Simulation summary

Al₂SeTe₂ (R3̄m) by DFT-LDA => volume 24.6 Å³ per atom
WO₂, two-dimensional structure by revPBE => electron affinity 4.99 eV
CoPd (R3̄m) by revPBE => calculated band gap 0.00 eV; vs experiment: Pd0.5Co0.5 (alloy): band gap = 0 eV (metallic, no gap)
Ba2SnNbO6 (P4/mmm) by DFT (PBE) => calculated band gap 0.00 eV
Ga₃P₂As (P3m1), under +3.6% shear between [11̄00] and [0001] by PET-OMat-S (machine-learned potential) => energy relative to the unstrained cell 3.610 meV/atom, shear stress 1.484 GPa
BaSrHfTiO6 (Pmmm), -1% biaxial strain in the (100) plane by DFT (PBEsol) => volume 12.9 Å³ per atom
awaruite (Ni₃Fe) by TPSS => density of states within about 0.2 eV of the Fermi level 0.725 states/eV per atom, spin polarisation near the Fermi level -58.86 %, largest spin moment on one atom 2.894 μB; vs experiment: ordered moment = 2.99 μB (Cu3Au type, for Fe, ordered state)
LiZnF₃ (Cmcm), at 8 GPa by PBEsol+D3(BJ) => volume 9.1 Å³ per atom
K2TaSbO6 (Fm-3m), at 9 GPa by MACE-MPA-0 (machine-learned potential) => volume 12.4 Å³ per atom
alpha-CsCl (Pm3̄m), under biaxial strain of -0.75% in the (001) plane by DFT (PBE) => mean electronic relative permittivity 2.766, long-wavelength refractive index (mean over directions) 1.663, birefringence (extraordinary less ordinary index) 0.002; vs experiment: unstrained CsCl (Pm-3m): electronic permittivity = 2.6; unstrained CsCl (cubic, Pm-3m): refractive index = 1.64 (single crystal, at 589 nm, 298 K)
beta-MoGe2 (I4/mmm), +1% biaxial strain in the (001) plane by DFT-LDA => density of states within about 0.2 eV of the Fermi level 0.267 states/eV per atom, mean Fermi velocity 3.810 10⁵ m/s
Ti₃Nb₂C₂N₃ (Imm2), -2.25% (001) biaxial strain, out-of-plane dimension fixed by DFT (PBEsol) => calculated band gap 0.00 eV
ZnHgSTe (R3m) by PET-OMAD-S (machine-learned potential) => lowest optical phonon at the zone centre (negative if imaginary) 29.84 cm⁻¹
MgLaLuO₄ (I4mm) by r2SCAN meta-GGA => formation energy -3.42 eV per atom
In5P2As3 (Imm2) by GFN1-xTB (tight binding) => bulk modulus 58 GPa
YInN₂ (P4/nmm), under uniaxial strain of +1.6% in the [110] direction by DFT (PBE) => energy relative to the unstrained cell 2.060 meV/atom, uniaxial stress, positive in tension 2.988 GPa
Ga₄Al₃As₇ (Cm), under biaxial strain of -2.4% in the (100) plane by GFN1-xTB (tight binding) => energy relative to the unstrained cell 10.14 meV/atom, mean in-plane stress, positive in tension -3.029 GPa
InScO₃ (R32) by DFT (PBEsol) (remark: doubtful) => hole mass (harmonic mean over directions) 1.387 m_e
Li₄GeCO₆ (C2), at 16 GPa by DFT-LDA => calculated band gap 4.29 eV
alpha-LiAlO₂, -1.5% strain along [0001], no Poisson relaxation by HSE06@PBE => calculated smallest direct gap 8.223 eV
1T-SnSe₂ by r2SCAN+rVV10 (remark: without LO-TO splitting) => highest zone-center phonon 248 cm⁻¹
ordered Hf₀.₂₅Ti₀.₇₅O₂ (Cmmm), under biaxial strain of -1.5% in the (010) plane by DFT (PBE) => volume 10.9 Å³ per atom
LaY3N4 (Cmmm), -2% biaxial strain in the (001) plane by DFT (PBEsol) => volume 14.8 Å³ per atom
BaNi₂As₂ (C2/m), under biaxial strain of -2% in the (001) plane by DFT-LDA => density of states within about 0.2 eV of the Fermi level 0.724 states/eV per atom
chalcopyrite LiInTe₂ (I4̄2d) by DFT (PBEsol) => volume 32.4 Å³ per atom
CoCl2 (P-3m1), on the lattice of CoBr2 by r2SCAN+rVV10 (remark: doubtful) => electron effective mass 5.80 electron masses
Ba₂InNiO₅ (Fmmm) by PBE+U => largest spin moment on one atom 1.670 μB
Sb₂Te₃ (C2/c) by DFT (PBEsol) => volume 31.0 Å³ per atom; vs experiment: Sb2Te3 (R-3m): volume = 31.97 Å³/atom (302 K, diffraction)
YCoNi4 (Cmmm) by DFT (PBE) => density of states within about 0.2 eV of the Fermi level 1.117 states/eV per atom, spin polarisation near the Fermi level -61.57 %, largest spin moment on one atom 1.493 μB
Pb₃Ti₂SnO₉ (P4/mmm), at 3 GPa by DFT (PBEsol) => calculated smallest direct gap 1.701 eV
Sn₂ZrTiO₆ (Pmm2), under uniaxial strain of +3% in the [010] direction by r2SCAN meta-GGA => lattice constant a 3.953 Å, lattice constant b 8.083 Å, lattice constant c 4.339 Å, density 5.659 g/cm³, mean distance to the nearest neighbour 2.006 Å, shortest distance from O to its first shell of neighbours 1.726 Å
ordered In₀.₇₅Ga₀.₂₅N (Cm), under biaxial strain of -2.4% in the (100) plane by DFT (PBEsol) => volume 14.0 Å³ per atom